First-principles data

## orthorhombic TiOHCl (space group Pmm2), +0.8% isotropic strain within the (001) plane
DFT (PBE) results
net spin moment: 0.30 μB/atom

## Hf2Zr2C3N (space group R3m)
DFT (PBEsol) results
DOS within ~0.2 eV of E<sub>F</sub>: 0.161 states/eV per atom

## tetragonal ordered Ta<sub>0.5</sub>Nb<sub>0.5</sub>VO<sub>5</sub> (space group P4)
SevenNet-0 (machine-learned potential) results
C<sub>44</sub>: 33.02 GPa
isotropic Poisson ratio (VRH): 0.306
polycrystalline longitudinal sound velocity: 5.644 km s⁻¹
speed of sound (shear waves, polycrystal): 2.986 km s⁻¹
Debye temperature from elastic constants: 412.3 K

## tetragonal GaBaLiP<sub>2</sub> (space group I-4m2), [001] axis strained uniaxially by -1%
DFT (PBEsol) results
mean atomic volume: 20.5 Å³/atom

## alpha-SnO (space group P4/nmm), +1.6% biaxial strain in the (100) plane
PBE+D3(BJ) results
mean atomic volume: 17.8 Å³/atom
lab value: unstrained SnO (P4/nmm): volume = 17.48 Å³/atom (diffraction)

## cubic AlAg<sub>2</sub>Sc (space group Fm-3m)
revTPSS results
DOS within ~0.2 eV of E<sub>F</sub>: 0.382 states/eV per atom
mean carrier speed at the Fermi energy: 6.171 10⁵ m/s

## MoTe<sub>2</sub>, isolated sheet, uniaxial strain of +1.6% in the sheet plane, transverse to the shortest primitive vector
DFT (PBEsol) results
mean nearest-neighbor separation: 2.706 Å
separation of the outermost nuclei along the surface normal: 3.594 Å
minimum first-shell distance around Mo: 2.706 Å
maximum distance from Mo to its first-shell neighbors: 2.717 Å
in-plane strain perpendicular to the loading direction: -0.316 %

## trigonal ordered Sc<sub>0.25</sub>In<sub>0.5</sub>Al<sub>0.25</sub>N (space group P3m1), in the ScIn<sub>2</sub>GaN<sub>4</sub> lattice
DFT (PBEsol) results
remark: without LO-TO splitting
highest optical phonon frequency at Γ: 705 cm⁻¹

## rhombohedral FeF3 (space group R-3c), +3.38% shear strain between [11-20] and [1-100]
r2SCANh results
computed E<sub>g</sub>: 4.40 eV

## rhombohedral AlYO<sub>3</sub> (space group R-3c), in the YCrO<sub>3</sub> lattice
DFT (PBE) results
mean nearest-neighbor separation: 2.024 Å
average nearest-neighbor distance at the 6-coordinate Al site: 1.960 Å

## ordered Sn<sub>0.5</sub>Ge<sub>0.5</sub>Bi<sub>2</sub>Te<sub>4</sub>, isolated sheet, uniaxial strain of +2% in the sheet plane, transverse to the shortest primitive vector
optB86b-vdW results
remark: doubtful
E<sub>vac</sub> − E<sub>CBM</sub>: 5.13 eV

## tetragonal AlCsH<sub>4</sub> (space group I-4m2)
MACE-MPA-0 (machine-learned potential) results
C<sub>11</sub>: 11.20 GPa
C<sub>12</sub>: 18.95 GPa
C<sub>13</sub>: 8.75 GPa
C<sub>33</sub>: 15.85 GPa
C<sub>44</sub>: -0.34 GPa

## orthorhombic ordered Sn<sub>0.5</sub>Ge<sub>0.25</sub>Si<sub>0.25</sub> (space group Pmm2), +3% isotropic strain within the (001) plane
DFT-LDA results
remark: doubtful
DOS within ~0.2 eV of E<sub>F</sub>: 0.088 states/eV per atom

## GeSc4Te7 (space group P-3m1), +1.6% biaxial strain in the (0001) plane, other dimensions held
LAK results
electron band mass: 0.73 m₀

## trigonal ordered W<sub>0.75</sub>Mo<sub>0.25</sub>S<sub>1.75</sub>Se<sub>0.25</sub> (space group P3m1), uniaxially strained by -1.5% along [1-100], zero transverse strain
PBE+D3(BJ) results
mean nearest-neighbor separation: 2.405 Å
minimum first-shell distance around S: 2.383 Å
maximum distance from S to its first-shell neighbors: 2.409 Å

## orthorhombic PtTiSiGe (space group Pmc2<sub>1</sub>), +3% isotropic strain within the (001) plane
DFT (PBE) results
mean atomic volume: 16.7 Å³/atom